| Formula | Symmetry | System | measured | Theory | Remark | Result |
|---|---|---|---|---|---|---|
| Sr2FeCuO6 | Fm-3m | +2.4% uniaxial strain along [111] | - | CHGNet 0.3.0 (machine-learned potential) | - | V/N 11.9 Å³ per atom |
| Ga5Al5C6P2 | P3m1 | - | - | MACE-MPA-0 (machine-learned potential) | - | polycrystalline shear modulus in the Voigt-Reuss-Hill approximation 50.17 GPa; Hill-averaged Young's modulus 133.2 GPa; elastic tensor component C11 186.1 GPa; elastic tensor component C12 96.39 GPa; elastic tensor component C13 86.86 GPa; elastic tensor component C33 251.0 GPa |
| AsSbSTe2 | - | sheet | - | GGA-PBEsol | - | average nearest-neighbour interatomic distance 2.767 Å; thickness d from the bottommost to the topmost atom 6.659 Å; length of lattice vector a 3.995 Å; lattice parameter b 6.966 Å; As-site bond length averaged over the 6 nearest neighbours 2.800 Å |
| orthorhombic perovskite barium metatitanate | - | - | BaTiO3 (tetragonal, P4mm): band gap = 3.3 eV | GGA-PBE | - | calculated band gap 2.34 eV |
| pyrite-type RuS2 | Pa-3 | - | density = 6.23 g/cm³ (laurite, calculated from X-ray cell), a = 5.59 Å (laurite, natural crystal, X-ray diffraction) | GGA-PBE | - | volumetric mass density 6.098 g cm⁻³; average nearest-neighbour interatomic distance 2.262 Å; length of lattice vector a 5.646 Å; S-site bond length averaged over the 4 nearest neighbours 2.326 Å |
| ordered Mg0.5Zn0.5O | P3m1 | +2% biaxial strain parallel to (0001), zero out-of-plane strain | Mg0.5Zn0.5O (alloy, P63mc): band gap = 4.5 eV (film) | DFT-LDA | - | calculated E_g (direct) 1.434 eV |
| hafnium carbide (Hf3C2) | P6_3/mmc | - | - | GGA-PBEsol | - | density of states within about 0.2 eV of the Fermi energy 0.250 states/eV per atom |
| monoclinic WO3 | P21/c | -1% biaxial strain in the (001) plane | WO3 (monoclinic, P21/c): a = 7.297, b = 7.528, c = 7.68 Å (powder, P21/n setting, XRD Rietveld refinement, on the paper's own axes); unstrained WO3 (P21/c): density = 7.16 g/cm³ (crystalline, approximate) | GGA-PBEsol | - | length of lattice vector a 7.539 Å; lattice parameter b 7.424 Å; length of lattice vector c 7.742 Å; volumetric mass density 7.108 g cm⁻³; average nearest-neighbour interatomic distance 1.810 Å; shortest bond length from O to its first coordination sphere 1.782 Å |
| barium lead tin oxide (BaPbSn2O6) | P4/mmm | - | - | r²SCAN | - | ΔE_f -2.00 eV per atom |
| Al2Na2SiGe | P4mm | - | - | PET-OMat-S (machine-learned potential) | - | bulk modulus B_0 38 GPa |
| wurtzite ZnSe | P63mc | - | density = 5.26 g/cm³ (wurtzite, 300 K), a = 4, c = 6.54 Å (hexagonal) | GGA-PBE | - | volumetric mass density 5.066 g cm⁻³; average nearest-neighbour interatomic distance 2.485 Å; length of lattice vector a 4.052 Å; length of lattice vector c 6.656 Å; Se-site bond length averaged over the 4 nearest neighbours 2.486 Å |
| ordered Ba0.25Ca0.75O | C2/m | - | - | GGA-PBEsol | - | ΔE_f -2.85 eV per atom |
| strontium iron oxide (SrFeO2) | P4/mmm | - | - | GGA-PBE | - | net magnetization 0.74 Bohr magnetons per atom |
| SnSi2Ge3 | Imm2 | under uniaxial strain of -1% in the [001] direction | - | r²SCAN | - | calculated band gap 0.43 eV |
| ordered Cd0.5Zn0.5Se | P-4m2 | +3% biaxial strain parallel to (001), zero out-of-plane strain | - | DFT-LDA | - | m_e* 0.04 m₀ |
| ScInN2 | Cmmm | - | - | revPBE | doubtful: it includes the strain energy of another functional's geometry | relative energy vs. Amm2 ordering 6.189 meV/atom |
| zirconium niobium tin antimonide (Zr3Nb3SnSb) | R3 | - | - | GGA-PBEsol | - | V/N 19.7 Å³ per atom |
| AgSb | P63/mmc | - | - | PET-OMat-S (machine-learned potential) | - | ΔE_f 0.08 eV per atom |
| CoAl2 | P-3m1 | at 8 GPa | - | GGA-PBEsol | - | density of states within about 0.2 eV of the Fermi energy 0.612 states/eV per atom; electron spin polarization in an energy window around E_F 0.98 %; max. atomic spin moment m_s 0.354 μ_B |
| Al2PAs | R3m | -3% biaxial strain in the (0001) plane | - | HSE06@PBE | - | calculated E_g (direct) 2.828 eV |
| Y4PSe3 | Pm-3m | - | - | GGA-PBEsol | - | bulk modulus B_0 91 GPa |
| cubic perovskite cesium triiodogermanate | - | - | CsGeI3 (R3m): volume = 42.79 Å³/atom (293 K, diffraction) | r²SCAN | - | V/N 41.7 Å³ per atom |
| Hg2AsI | R3m | - | - | DFT-LDA | - | V/N 32.0 Å³ per atom |
| Rb3NbTe4 | I-42m | - | - | MACE-MPA-0+D3(BJ) (machine-learned potential) | - | ΔE_f -0.58 eV per atom |
| rocksalt terbium monoarsenide | - | - | volume = 24.69 Å³/atom (diffraction) | GGA-PBEsol | - | V/N 23.9 Å³ per atom |
| TiSi2O6 | C222 | - | - | GGA-PBE | - | calculated band gap 4.02 eV |
| MgGe2HfO5 | P3m1 | - | - | rVV10 | - | ΔE_f -2.11 eV per atom |
| zincblende scandium(III) nitride | - | - | ScN (rock-salt, Fm-3m): smallest direct gap = 2.1 eV | WC | - | calculated E_g (direct) 2.361 eV |
| AlB5N5P | P3m1 | - | - | DFT-LDA | - | density of states within about 0.4 eV of the Fermi energy 0.153 states/eV per atom |
| monoclinic sodium nickel dioxide | - | -3.6% biaxial strain parallel to (001), zero out-of-plane strain | - | GGA-PBEsol | - | calculated band gap 0.00 eV |
| gallium lutetium oxide (GaLuO3) | R-3 | - | - | GGA-PBE | - | ΔE_f -2.69 eV per atom |
| MgZn3Cl8 | Immm | - | - | HSE06@PBE | - | calculated E_g (direct) 4.397 eV |